Compound	Space group	System	lab value	Functional	Result
Pb₂Si₃C₅	No. 156	-	-	PET-OMat-S (machine-learned potential)	lowest zone-centre optic mode frequency (negative when imaginary) 47.78 1/cm
Zn₂InAl₃O₈	No. 166	pressure: 4 GPa	-	DFT-PBEsol	hole eff. mass (directional harmonic avg.) 1.763 m_e
GeSnS₄	-	isolated sheet	-	DFT-PBEsol	lowest zone-centre optic mode frequency (negative when imaginary) 85.84 1/cm
Cs₂K₄Mn₂O₇	No. 7	-	-	PBE+U	formation energy from the elements -1.7 eV/atom
AlB2-type vanadium diboride	No. 191	-	volume = 7.93 Å³/atom (295 K, diffraction)	SCAN	atomic volume 8 Å3/atom
Co2Pd3Si10	I4/mmm	+0.8% biaxial strain in the (001) plane	-	DFT-r2SCAN	density of states within about 0.4 eV of the Fermi energy 0.233 states/eV per atom; elastic strain energy 0.456 meV/atom; mean in-plane stress σ∥ (positive = tensile) 0.807 GPa
CsMoH₃	No. 221	-	-	DFT-PBE	net magnetization 0.7 μB per atom
LuNbSe4	P-6m2	-	-	PBE+D3(BJ)	cell parameter a 3.527 Å; c-axis lattice parameter 12.97 Å; density 6.934 g cm⁻³; average distance from each atom to its closest neighbor 2.695 Å; minimum first-shell distance around Nb 2.621 Å; maximum distance from Nb to its first-shell neighbors 2.621 Å